Calculated properties

## tetragonal AuAg$_{3}$Co$_{3}$Rh (P$\bar{4}$m2, No. 115)
MACE-MPA-0 (machine-learned potential) results
heat of formation: 0.34 eV atom⁻¹

## tetragonal Tl$_{2}$SeCl$_{4}$Br$_{2}$ (I4/mmm, No. 139), +1.5% biaxial strain in the (001) plane
DSH results
computed energy band gap: 3.58 eV

## V2Se (P4/nmm), +1.6% uniaxial strain along [001]
rev-vdW-DF2 results
cell volume per atom: 15.9 A^3/atom

## orthorhombic C$_{6}$H$_{6}$O$_{7}$ (P2$_{1}$2$_{1}$2$_{1}$, No. 19), at 0.5 GPa
r2SCAN+D3(BJ) results
remark: doubtful
orientationally averaged effective hole mass (harmonic average): 7.510 m₀

## rhombohedral Ag$_{3}$AsS$_{3}$Te (R3m, No. 160)
DFT (PBEsol) results
heat of formation: 0.11 eV atom⁻¹

## monoclinic Ge$_{2}$H$_{12}$B$_{2}$N$_{2}$ (P2$_{1}$/c, No. 14)
hybrid DFT (HSE06) results
computed energy band gap: 5.09 eV

## monoclinic scandium oxide, at 1.5 GPa
hybrid DFT (HSE06) results
cell volume per atom: 10.9 A^3/atom
observed: Sc2O3 (Ia-3) at ambient pressure: volume 11.89 Å³/atom (296 K, diffraction)

## monoclinic VW$_{2}$S$_{3}$Se$_{3}$ (Cm, No. 8)
rev-vdW-DF2 results
cell volume per atom: 19.0 A^3/atom